How well do first-principles methods describe C13H8F2O (C2/c)?

### Volume
| source | value | notes |
|---|---|---|
| r2SCAN+rVV10 | 9.92 Å³/atom | calculated |
| measured | 10.87 Å³/atom | 295 K, diffraction |